Calculated properties

Crystal  Symmetry  Case  experiment  Functional  Remark  Volume [Å³ per atom]
GeS2  I-42d, tetragonal  -  volume = 22.88 Å³/atom (diffraction)  DFT-PBEsol  -  23
Rb2Cu2SSe  Amm2, orthorhombic  -  -  DFT (r2SCAN)  -  32
In2SeSH2  P1, triclinic  1 + 1 superlattice  -  DFT (LDA)  doubtful: it relaxed to a cell whose proportions differ from the given one's by over 8%  21
YCoFeSiGe  P-4m2, tetragonal  1 + 1 superlattice  -  DFT-PBEsol  -  15
Hf4IrNi2Zn  R-3m  -  -  DFT-PBEsol  -  16
Ca4Co3Ir3Pb2  R-3m, rhombohedral  2 + 2 superlattice  -  MACE-MPA-0 (machine-learned potential)  -  20
TiCoPdIn  P4/nmm, tetragonal  -  -  DFT-PBEsol  -  15
tetragonal SiS2  I-42d, tetragonal  -  volume = 21.34 Å³/atom (diffraction)  hybrid DFT (HSE06)  -  22
MgCdCo2Ni2In2  P-4m2, tetragonal  1 + 1 superlattice  -  PET-OMat-S (machine-learned potential)  -  15
MnOF2  P4/mmm, tetragonal  -  -  PET-OMat-S (machine-learned potential)  -  14
Zr2SnPt  Amm2, orthorhombic  1 + 1 superlattice  -  SG4  -  21
MoP  P63/mmc, hexagonal  -  MoP (P-6m2): volume = 14.35 Å³/atom (diffraction)  DFT (r2SCAN)  -  14